First-principles data

Within PBE+D3(BJ), Al1 B1 N2 (P-6m2, No. 187) is found to have a lattice parameter a of 2.868 Å, a c-axis lattice parameter of 6.827 Å, a calculated density of 2.246 g/cm3, a mean nearest-neighbour distance of 1.656 Å, a smallest first-neighbour distance of aluminum of 1.656 Å and a longest center-to-vertex distance in the Al coordination polyhedron of 1.656 Å. Within DFT (PBEsol), Mg2 S1 Se1 (P3m1, No. 156) (+1% uniaxial strain along [0001]) is found to have a lattice parameter a of 4.106 Å, a c-axis lattice parameter of 6.672 Å, a calculated density of 2.721 g/cm3, a mean nearest-neighbour distance of 2.482 Å, a smallest first-neighbour distance of sulfur of 2.454 Å and a longest center-to-vertex distance in the S coordination polyhedron of 2.478 Å. Within DFT (PBEsol), monoclinic zirconia (-1% biaxial strain in the (001) plane) is found to have a lattice parameter a of 5.077 Å, a b of 5.160 Å, a c-axis lattice parameter of 5.344 Å, a calculated density of 5.924 g/cm3, a mean nearest-neighbour distance of 2.067 Å and a smallest first-neighbour distance of oxygen of 2.032 Å. Measurements on ZrO2 (P21/c) find a = 5.147, b = 5.205, c = 5.319 Å (powder XRD, on the paper's own axes). Measurements on unstrained ZrO2 (baddeleyite, P21/c) find a density of 5.826 g/cm³. Mn3Fe2RuAs3 (Amm2) was studied in DFT (PBE), where its lattice parameter a equals 3.462 Å, its b equals 11.02 Å, its c-axis lattice parameter equals 6.468 Å, its calculated density equals 8.109 g/cm3, its mean nearest-neighbour distance equals 2.441 Å and its smallest first-neighbour distance of manganese equals 2.508 Å. Ag1 Cr3 F6 O2 (P2₁/c, No. 14) was studied in PBE+U, where its lattice parameter a equals 5.735 Å, its b equals 4.960 Å, its c-axis lattice parameter equals 10.49 Å and its conventional unit cell angle β equals 98.40 deg. Ir2 Pd1 (I4/mmm, No. 139) (-1.5% uniaxial strain along [001]) was studied in DFT (PBE), where its lattice parameter a equals 2.768 Å, its c-axis lattice parameter equals 11.51 Å, its calculated density equals 18.48 g/cm3, its mean nearest-neighbour distance equals 2.692 Å, its smallest first-neighbour distance of iridium equals 2.654 Å and its longest center-to-vertex distance in the Ir coordination polyhedron equals 2.786 Å. Within DFT (PBEsol), rock-salt PbTe (Fm-3m) (at 1 GPa) is found to have a lattice parameter a of 6.397 Å, a calculated density of 8.495 g/cm3, a mean nearest-neighbour distance of 3.198 Å, a smallest first-neighbour distance of lead of 3.198 Å, a longest center-to-vertex distance in the Pb coordination polyhedron of 3.198 Å and a ΔV/V_0 of -2.121 %. In experiments on PbTe (Fm-3m) at ambient pressure, a = 6.462 Å (298 K). In experiments on PbTe (cubic, Fm-3m) at ambient pressure, the density is 8242 kg/m³ (300 K). hexagonal gallium phosphide (+0.5% uniaxial strain along [1-100]) was studied in DFT (PBEsol), where its lattice parameter a equals 3.844 Å, its c-axis lattice parameter equals 6.311 Å, its calculated density equals 4.155 g/cm3, its mean nearest-neighbour distance equals 2.352 Å, its smallest first-neighbour distance of gallium equals 2.352 Å and its longest center-to-vertex distance in the Ga coordination polyhedron equals 2.362 Å. Experiment gives GaP (P63mc) a = 3.842, c = 6.335 Å (nanostructure, synchrotron X-ray diffraction). Experiment gives unstrained GaP (F-43m) a density of 4.1297 g/cm³ (single crystal, 300 K). Within DFT (PBE), Hf1 O6 Pb2 Ti1 (P4mm, No. 99) (+1.6% biaxial strain in the (001) plane) is found to have a lattice parameter a of 4.093 Å, a c-axis lattice parameter of 8.279 Å, a calculated density of 8.820 g/cm3, a mean nearest-neighbour distance of 2.096 Å, a smallest first-neighbour distance of oxygen of 1.802 Å and a longest center-to-vertex distance in the O coordination polyhedron of 2.075 Å. Within DFT (r2SCAN), Cd3 Mg2 Te6 Zn1 (C222, No. 21) (-0.5% uniaxial strain along [100]) is found to have a lattice parameter a of 6.425 Å, a b of 19.41 Å, a c-axis lattice parameter of 6.448 Å, a calculated density of 5.026 g/cm3, a mean nearest-neighbour distance of 2.751 Å and a smallest first-neighbour distance of tellurium of 2.668 Å. Cd5 Se2 Te3 (R3m, No. 160) was studied in DFT (PBE), where its lattice parameter a equals 4.566 Å, its c-axis lattice parameter equals 55.85 Å, its calculated density equals 5.447 g/cm3, its mean nearest-neighbour distance equals 2.757 Å, its smallest first-neighbour distance of selenium equals 2.684 Å and its longest center-to-vertex distance in the Se coordination polyhedron equals 2.750 Å. Within r2SCAN+D3(BJ), Mo3 S6 Te2 W1 (Imm2, No. 44) is found to have a lattice parameter a of 3.250 Å, a b of 26.40 Å, a c-axis lattice parameter of 5.597 Å, a calculated density of 6.358 g/cm3, a mean nearest-neighbour distance of 2.452 Å and a smallest first-neighbour distance of tellurium of 2.697 Å.